Simulation summary

- Li2WN2 [#194]: r2SCAN volume per atom 8.7 Å³/atom
- La2Cu9Ti8Ru4O36 [#71]: r2SCAN volume per atom 10.4 Å³/atom
- HfZrO4 [P-1]: r2SCAN volume per atom 11.6 Å³/atom
- chromium(III) tetraphosphate [#14]: r2SCAN+U volume per atom 11.9 Å³/atom; vs lab value: volume 11.81 Å³/atom (diffraction)
- Sc4S4Br [#87]: r2SCAN volume per atom 20.1 Å³/atom
- 1T-ZrTe2 [P-3m1]: r2SCAN+D4 volume per atom 31.5 Å³/atom
- CsCu5O3 [#164]: r2SCAN+U+rVV10 volume per atom 16.5 Å³/atom
- CsSn2CN3H6Br6 [R3]: r2SCAN+rVV10 volume per atom 22.2 Å³/atom